DFT results

When a (11-20)-oriented surface of vanadium sesquioxide (space group R-3, #148) (t_film = 9.5 Å) is calculated with DFT-PBEsol, the calculated electronic band gap is 0.00 eV. In the lab, bulk V2O3 (phase not stated) shows a band gap of 0.66 eV (low-temperature insulating phase).
When a (10-10)-oriented surface of Ba2MgSn6 (space group P-3m1, #164) (t_film = 6.0 Å) is calculated with DFT-HSE06, the calculated electronic band gap is 0.00 eV.
When an isolated sheet of Ge2STe (space group Pmc2_1, #26) (1 layer thick) is calculated with SG4, the calculated electronic band gap is 1.03 eV.
When a (100)-oriented surface of MgCdZn3Te5 (space group Imm2, #44) (t_film = 4.4 Å) is calculated with DFT-r2SCAN, the calculated electronic band gap is 2.50 eV.
We ran DFT-HSE06 on CoPt5 (space group Cmmm, #65) and found that its calculated electronic band gap is 0.00 eV.
We ran optB86b-vdW on a (010)-oriented surface of strontium orthogermanate (space group Fddd, #70) (t_film = 5.2 Å) and found that its calculated electronic band gap is 2.61 eV.
When Pb8S2Te5Se (space group P2/m) is calculated with DFT-r2SCAN, the calculated electronic band gap is 0.80 eV.
We ran DFT-r2SCAN on hexagonal lithium peroxide (space group P6_3/mmc, #194) and found that its calculated electronic band gap is 2.85 eV. In the lab, it shows an optical gap of 3.0 eV (powder, 295 K, UV/Vis diffuse reflectance).
We ran DFT-HSE06 on the (10-10) surface of Mn2Co3Ge (space group P-3m1) (10.4 Å film) and found that its calculated electronic band gap is 0.00 eV.
When a (11-20)-oriented surface of IrRhNi2Al4 (space group R-3m, #166) (t_film = 10.4 Å) is calculated with DFT-HSE06, the calculated electronic band gap is 0.00 eV.
We ran DFT-HSE06 on FePdSb4 (space group P2_1/c, #14) and found that its calculated electronic band gap is 0.00 eV.
We ran DFT-HSE06 on a (100)-oriented surface of SrZn2Ge2 (space group P4/nmm, #129) (t_film = 6.5 Å) and found that its calculated electronic band gap is 0.00 eV. Measurements on bulk SrZn2Ge2 (I4/mmm) find a band gap of 0 eV (metallic, no gap).
When TiNb2Cu (space group P4mm, #99) is calculated with DFT-HSE06, the calculated electronic band gap is 0.00 eV.
We ran HSEsol on the (010) surface of ZrTiSi4 (space group P-1) (15.1 Å film) and found that its calculated electronic band gap is 0.00 eV.
When the (110) surface of Ba2AuP (space group Fm-3m) (16.5 Å film) is calculated with optB86b-vdW, the calculated electronic band gap is 0.55 eV.
When the (001) surface of MgFe4Sn6 (space group I-42m) (9.5 Å film) is calculated with optB88-vdW, the calculated electronic band gap is 0.00 eV.